Computed values

compound	space group	system	experiment	method	remark	top optical phonon [cm-1]
o-hafnium oxide	Pca2_1, orthorhombic	+2% biaxial strain in the (100) plane	unstrained HfO2 (P21/c): highest zone-centre phonon = 773 cm⁻¹ (Raman scattering)	DFT (PBEsol)	without LO-TO splitting	700
BeCd3Se2Te2	Pmm2, orthorhombic	on the lattice of BeHg3Se2Te2	-	PET-OMat-S+D3(BJ) (machine-learned potential)	without LO-TO splitting	441